Calculated properties

monoclinic GeSiO4 (C2) by HSE => calculated lowest direct bandgap 6.250 eV
orthorhombic barium indate, +2% uniaxial strain along [100], other dimensions held by WC => calculated lowest direct bandgap 0.944 eV; vs experiment: Ba2In2O5 (Ima2): optical gap = 2.94 eV (at an unstated temperature, by diffuse reflectance spectroscopy, on a polycrystal)